Simulation summary

We ran DFT (r2SCAN) on Nb2FeNi3 (P63/mmc, hexagonal) and found that its atomic volume is 13 Å³ per atom.

We ran DFT (r2SCAN) on a random alloy of Nb2.25Mo0.75B2 (P4/mbm, tetragonal) and found that its atomic volume is 12 Å³ per atom.

When rock-salt strontium oxide is calculated with DFT (r2SCAN), the atomic volume is 17 Å³ per atom. Experiment gives it a volume of 17.18 Å³/atom (diffraction).

When a random alloy of Zn0.625Mg0.375Al2O4 (Fd-3m, cubic) is calculated with DFT (r2SCAN), the atomic volume is 9 Å³ per atom.

When a random alloy of (Co0.75Rh0.25)2MnGe (Fm-3m, cubic) is calculated with DFT (r2SCAN), the atomic volume is 12 Å³ per atom.

We ran DFT (r2SCAN) on a random alloy of Sc0.631Y0.369N (Fm-3m, cubic) and found that its atomic volume is 13 Å³ per atom.

When θ-Fe4Al13 (C2/m, monoclinic) is calculated with DFT (r2SCAN), the atomic volume is 14 Å³ per atom.

When SbP2 (C2/m, monoclinic) is calculated with r2SCAN+rVV10, the atomic volume is 25 Å³ per atom.

When a random alloy of Cd0.75Mn0.25Se (F-43m) is calculated with r2SCAN+rVV10, the atomic volume is 27 Å³ per atom.

We ran DFT (r2SCAN) on SrMo2(PO4)3 (R-3c, rhombohedral) and found that its atomic volume is 14 Å³ per atom.

We ran r2SCAN+rVV10 on LiSbO2 (P21/c, monoclinic) and found that its atomic volume is 15 Å³ per atom.

We ran DFT (r2SCAN) on a random alloy of (Lu0.25Bi0.75)2Sn2O7 (Fd-3m, cubic) (remark: The cell didn't keep the structure that is given, since the atoms of one kind of site moved 0.31 Å together, so its values are those of a distorted form) and found that its atomic volume is 14 Å³ per atom.

When niobium tetratelluride (NbTe4) (P4/mcc, tetragonal) is calculated with r2SCAN+rVV10, the atomic volume is 29 Å³ per atom. When it is measured, the volume is 27.67 Å³/atom (diffraction).

When Ge3Te2Se (P3m1) is calculated with r2SCAN+rVV10, the atomic volume is 26 Å³ per atom.

When TaIrSe4 (Cm, monoclinic) is calculated with r2SCAN+rVV10, the atomic volume is 22 Å³ per atom.

When TlAgO2 (R-3m, rhombohedral) is calculated with DFT (r2SCAN), the atomic volume is 16 Å³ per atom.

When SrV3O7 (Pmmn, orthorhombic) is calculated with r2SCAN+U, the atomic volume is 14 Å³ per atom. Measurements on it find a volume of 13.38 Å³/atom (150 K, diffraction).

We ran DFT (r2SCAN) on a random alloy of SrAg0.75Cu0.25As (P63/mmc) and found that its atomic volume is 24 Å³ per atom.

When rhombohedral perovskite lanthanum chromite is calculated with r2SCAN+U, the atomic volume is 12 Å³ per atom. Experiment gives LaCrO3 (R-3c) a volume of 11.79 Å³/atom (diffraction).

When La2Si3O9 (P63/m, hexagonal) is calculated with DFT (r2SCAN), the atomic volume is 14 Å³ per atom.

When a random alloy of MnPt0.75Ir0.25 (P4/mmm, tetragonal) is calculated with DFT (r2SCAN), the atomic volume is 14 Å³ per atom.

When Y2MnFe (R3m) is calculated with r2SCAN+rVV10, the atomic volume is 24 Å³ per atom.

We ran r2SCAN+rVV10 on a random alloy of HgTeS (S content 51.4%) (F-43m, cubic) and found that its atomic volume is 30 Å³ per atom.

When a random alloy of Ba1.5Sr1.5GeO (Pnma, orthorhombic) is calculated with r2SCAN+rVV10, the atomic volume is 28 Å³ per atom.